{"formula": "CO2", "sg": "P42/mnm", "case": "at 2 GPa", "xc": "DD-r2SCANH", "theoretical band gap [eV]": 11.6}
{"formula": "Cs₂InH₅", "sg": "P4/mmm, No. 123", "case": "+2% uniaxial strain along [110]", "xc": "DSH", "theoretical smallest direct gap [eV]": 4.159}
{"formula": "Ni2SiO4", "sg": "Fd-3m", "experiment": "volume 9.30 Å³/atom (296 K, diffraction)", "xc": "rigid-ion Morse (force field)", "volume [Å³/atom]": 9}
{"formula": "ZnAg7", "sg": "Fm-3m", "xc": "SevenNet-0 (machine-learned potential)", "formation energy [eV/atom]": 0.0}